Calculated properties

LaZn3Si (space group I4mm)
functional: HISS+SOC
density of states within about 0.2 eV of the Fermi level: 0.172 states/eV per atom

Pb2Ge3SeTe4 (space group Imm2)
functional: DFT-r2SCAN
formation energy: -0.20 eV per atom

Ca3SeC3 (space group Cmmm), +1.5% uniaxial strain along [010]
functional: PET-MAD-S 1.6+D3(BJ) (machine-learned potential)
volume: 20.9 Å³ per atom

rhombohedral Al4C3 (space group R-3m), -1.2% axial strain in the [11-20] direction
functional: DFT-PBEsol
computed smallest direct gap: 1.853 eV

MgWS4 (space group P2/c), biaxial ε_∥ = -1.5%, (100) plane
functional: PBE0
computed band gap: 1.21 eV

Ti4C2AsSe (space group P-6m2)
functional: DFT-PBEsol
formation energy: -1.09 eV per atom

Sr2SnS3 (space group C2/c)
functional: DD-r²SCANH
computed band gap: 2.97 eV

MgHfPtZn (space group F-43m)
functional: DFT-PBEsol
bulk modulus: 134 GPa

In4Ga3AlP8 (space group P-4m2)
functional: DFT-r2SCAN
hole mass (harmonic mean over directions): 0.225 m_e

Li3BaSr2P3 (space group R32)
functional: DFT-r2SCAN
remark: doubtful
mean electron effective mass: 0.22 electron masses

SrCa2SSe2 (space group Immm)
functional: DFT-PBEsol
lowest optical phonon at the zone centre (negative if imaginary): 106.9 cm⁻¹
mean electronic relative permittivity: 5.511
long-wavelength refractive index (mean over directions): 2.348

ScLiSe2 (space group R3m)
functional: HISS
computed smallest direct gap: 3.459 eV

VMoAs2 (space group P-3m1), lattice fixed to that of VMoP2
functional: DFT-r2SCAN
computed band gap: 0.00 eV

In2Al4P5As (space group P3m1)
functional: SevenNet-0 (machine-learned potential)
shear modulus (Hill average): 30.46 GPa
Young's modulus (Hill average): 80.00 GPa
elastic constant C11: 117.9 GPa
elastic constant C12: 50.88 GPa
elastic constant C13: 45.48 GPa
elastic constant C33: 122.0 GPa

Al5AsSb4 (space group R3m)
functional: mBJ
mean electron effective mass: 0.18 electron masses

Ga4C2SSe (space group I-4), on the lattice of Al4C2SSe
functional: HSE12s
computed smallest direct gap: 2.150 eV

NaAlHfPbO6 (space group R3)
functional: DFT-r2SCAN
formation energy: -2.50 eV per atom

SiC (space group Imm2), biaxial ε_∥ = +3%, (001) plane
functional: vdW-DF3-opt1
computed smallest direct gap: 1.524 eV
experiment: unstrained SiC (cubic, F-43m): smallest direct gap 6.0 eV (300 K)

Au2WS4 (space group I-42m)
functional: rVV10
elastic constant C13: 16.37 GPa
elastic constant C33: 29.06 GPa
elastic constant C44: 13.07 GPa
Poisson's ratio (Hill average): 0.261

4H-SnS2 (space group P63mc), biaxial ε_∥ = +1%, (0001) plane
functional: r²SCAN+D3(BJ)
remark: without LO-TO splitting
highest zone-center phonon frequency: 357 cm⁻¹
experiment: unstrained SnS2 (P-3m1): highest zone-centre phonon 339 cm⁻¹ (single crystal, room-temperature far-infrared reflectivity)

D022 WNi3, under an applied pressure of 5 GPa
functional: DFT-r2SCAN
lowest optical phonon at the zone centre (negative if imaginary): 188.7 cm⁻¹

Ga3BP4 (space group P-4m2), +1.5% biaxial strain in the (001) plane
functional: rSCAN
energy relative to the unstrained cell: 4.619 meV/atom
mean in-plane stress, positive in tension: 2.652 GPa

Cu5In (space group P-62m)
functional: DFT-PBEsol
resistivity from phonons at 300 K (in the basal plane): 4.853 μΩ cm
resistivity from phonons at 300 K (along c): 3.491 μΩ cm
electron-phonon coupling constant λ: 0.235
electrons' mean free path at 300 K: 20.56 nm

BeCd2ZnTe4 (space group R3m)
functional: DFT-r2SCAN
volume: 30.3 Å³ per atom